Computed values

Crystal  Space group  System  Method  Result  experiment
monoclinic Si<sub>2</sub>C<sub>3</sub>  C2/m  -  HSE06  lattice parameter along the a axis 15.57 Å; unit-cell parameter b 2.998 Å; unit-cell parameter c 4.377 Å; density 3.122 g/cm3; average nearest-neighbor distance 1.722 Å; conventional unit cell angle β 106.2 °  -
LuNaCs<sub>2</sub>Cl<sub>6</sub> double perovskite  -  -  HSE06  lattice parameter along the a axis 10.77 Å; density 3.601 g/cm3; average nearest-neighbor distance 2.855 Å  a = 10.655 Å (X-ray powder diffraction)
LiNbO3-type MgSiO<sub>3</sub>  -  6 GPa  r²SCAN  lattice parameter along the a axis 4.793 Å; unit-cell parameter c 12.31 Å; density 4.085 g/cm3; average nearest-neighbor distance 1.793 Å; shortest Si–neighbor distance in the first coordination shell 1.747 Å; longest center-to-vertex distance in the Si coordination polyhedron 1.840 Å  MgSiO3 (phase not stated) at ambient pressure: density = 3.18 g/cm³ (given as specific gravity)
tetragonal In<sub>4</sub>AuPd  P4/mmm  -  r²SCAN  lattice parameter along the a axis 4.542 Å; unit-cell parameter c 6.586 Å; density 9.323 g/cm3; average nearest-neighbor distance 2.783 Å  -
tetragonal Be<sub>2</sub>SrPAs  I4mm  -  HSE06  lattice parameter along the a axis 3.722 Å; unit-cell parameter c 12.66 Å; density 4.004 g/cm3; average nearest-neighbor distance 2.445 Å  -
trigonal Zr<sub>3</sub>SeTe<sub>5</sub>  P3m1  +0.8% equibiaxial strain in (0001)  r2SCAN+D3(BJ)  lattice parameter along the a axis 3.981 Å; unit-cell parameter c 19.89 Å; density 6.025 g/cm3; average nearest-neighbor distance 2.861 Å; shortest Zr–neighbor distance in the first coordination shell 2.703 Å; longest center-to-vertex distance in the Zr coordination polyhedron 2.928 Å  -
cubic SnCoMn<sub>2</sub>  F-43m  -1% equibiaxial strain in (111)  r²SCAN  lattice parameter along the a axis 6.179 Å; density 8.098 g/cm3; average nearest-neighbor distance 2.660 Å; shortest Sn–neighbor distance in the first coordination shell 2.667 Å; longest center-to-vertex distance in the Sn coordination polyhedron 2.700 Å; strain along the (111) plane normal 0.769 %  unstrained SnCoMn2 (F-43m): a = 6.059 Å (polycrystal, powder XRD)
cubic Ga<sub>4</sub>AsBi<sub>3</sub>  P-43m  -  r²SCAN  lattice parameter along the a axis 6.181 Å; density 6.896 g/cm3; average nearest-neighbor distance 2.607 Å  -
monoclinic GaZr<sub>2</sub>N  C2/m  -  r²SCAN  lattice parameter along the a axis 5.648 Å; unit-cell parameter b 3.258 Å; unit-cell parameter c 7.233 Å; density 6.877 g/cm3; average nearest-neighbor distance 2.430 Å; Ga–neighbour distance averaged over the 12 closest atoms 3.085 Å  -
rhombohedral SiGe  R-3m  +0.75% equibiaxial strain in (0001)  r²SCAN  lattice parameter along the a axis 3.953 Å; unit-cell parameter c 19.17 Å; density 3.867 g/cm3; average nearest-neighbor distance 2.401 Å; shortest Ge–neighbor distance in the first coordination shell 2.403 Å; longest center-to-vertex distance in the Ge coordination polyhedron 2.435 Å  -
Mo3WO12  Cm  -1.2% biaxial strain in the (001) plane  r²SCAN  lattice parameter along the a axis 10.58 Å; unit-cell parameter b 10.57 Å; unit-cell parameter c 4.009 Å; density 4.918 g/cm3; average nearest-neighbor distance 1.754 Å; shortest Mo–neighbor distance in the first coordination shell 1.712 Å  -
tetragonal Rh<sub>2</sub>LaSi<sub>2</sub>N  I4/mmm  -  r²SCAN  lattice parameter along the a axis 4.027 Å; unit-cell parameter c 11.73 Å; density 7.244 g/cm3; average nearest-neighbor distance 2.121 Å  -